Computed values

SnTi2O6 (tin titanium oxide) (space group C222) / PBE (remark: doubtful) / directionally averaged hole effective mass (harmonic mean) 2.829 mₑ
CSi3 (space group P-4m2), +0.75% shear strain between [100] and [001] / LDA / near-Fermi-level density of states (DOS, window half-width ≈ 0.2 eV) 0.142 states/eV per atom
Fe-Co-Pt-Ni compound Fe2CoPtNi4 (space group Pmmm), +1.5% shear strain between [100] and [010] / PBEsol / magnetic moment 1.28 μ_B/atom
Y2HfGeO7 (space group Cm) / PBE / electron effective mass m* 0.49 mₑ
TaNb2N3 (tantalum niobium nitride) (space group C2/m), at 10 GPa / r²SCAN / near-Fermi-level density of states (DOS, window half-width ≈ 0.4 eV) 0.361 states/eV per atom
WCrS2Se2 (space group P3m1), -1% biaxial strain in the (0001) plane / PET-MAD-S 1.6+D3(BJ) (machine-learned potential) / mean atomic volume 18.2 Å³/atom
TiSi3O8 (space group C222) / PBEsol (remark: doubtful) / directionally averaged hole effective mass (harmonic mean) 2.333 mₑ
ordered Ti0.5Zr0.5S2 (space group P3m1), +1.5% uniaxial strain along [11-20], other dimensions held / GLLB-SC / directionally averaged hole effective mass (harmonic mean) 0.700 mₑ
HfSSe (space group P-6m2) / PBE+D3(BJ) (remark: doubtful) / near-Fermi-level density of states (DOS, window half-width ≈ 0.2 eV) 0.150 states/eV per atom
VTi3Si4 (vanadium titanium silicide) (space group Pmmm) / PET-OMAD-S (machine-learned potential) / E_form -0.55 eV atom⁻¹
ordered Hf0.5Ti0.5C (space group Cmmm) / LDA / near-Fermi-level density of states (DOS, window half-width ≈ 0.2 eV) 0.249 states/eV per atom
ordered AlP0.5Sb0.5 (space group R3m), -2.4% biaxial strain in the (11-20) plane, other dimensions held / PBEsol / E(ε) − E(0) 15.03 meV atom⁻¹ / average in-plane stress (σxx + σyy)/2 (tensile > 0) -4.207 GPa
SnGeBi4Se8, two-dimensional (2D) nanosheet, +1.2% biaxial strain in its plane / LDA / calculated band-gap energy 0.00 eV
KNbO3 (potassium niobium oxide) (space group C2/m) / r²SCAN / mean atomic volume 15.8 Å³/atom [observed: KNbO3 (P4mm): volume = 12.98 Å³/atom (diffraction)]
ferroelectric LiNbO3 (space group R3c) / SevenNet-0+D3(BJ) (machine-learned potential) / mean atomic volume 10.8 Å³/atom [observed: volume = 10.62 Å³/atom (diffraction)]
SnGe3Si2N8 (space group Imm2), -1% biaxial strain in the (001) plane / PBEsol / calculated lowest direct band-gap energy E_dir 2.372 eV
Ba3B6Ge2O16 (space group P-1), +1% biaxial strain in the (001) plane / PET-OMAD-S (machine-learned potential) / mean atomic volume 12.0 Å³/atom [observed: unstrained Ba3B6Ge2O16 (P-1): volume = 11.74 Å³/atom (293 K, diffraction)]
chalcopyrite AgInSe2 / r²SCAN (remark: doubtful: it includes the strain energy of another functional's geometry) / E_form -0.53 eV atom⁻¹ [observed: formation enthalpy = -241.8 kJ/mol]
InGaS3 (indium gallium sulfide) (space group P63/mmc) / PET-MAD-S 1.6 (machine-learned potential) / softest optical mode frequency at q = 0 (negative if unstable) -142.7 cm^-1
Ba2InTaO6 (barium indium tantalum oxide) (space group P4/mmm), -1.5% biaxial strain in the (110) plane / PBE / electron effective mass m* 0.44 mₑ
HfO2 (hafnium oxide) (space group P3121) / PET-OMAD-S (machine-learned potential) / mean atomic volume 24.2 Å³/atom [observed: HfO2 (P21/c): volume = 11.53 Å³/atom (diffraction)]
karrooite (MgTi2O5) (space group Cmcm), +1.5% biaxial strain in the (001) plane, other dimensions held / PBE / average nearest-neighbour interatomic distance 1.919 Å / distance from oxygen to the closest atom in its first coordination shell 1.827 Å / largest O–ligand distance in the first coordination shell 2.098 Å
Mo-Fe-Al compound Mo3Fe3Al2 (space group R-3m) / PW91 / near-Fermi-level density of states (DOS, window half-width ≈ 0.2 eV) 0.686 states/eV per atom / electron spin polarization in an energy window around EF 7.74 % / maximum site-projected spin moment 1.950 μB
NiFeTiO5 (nickel iron titanium oxide) (space group Amm2) / r²SCAN / magnetic moment 0.00 μ_B/atom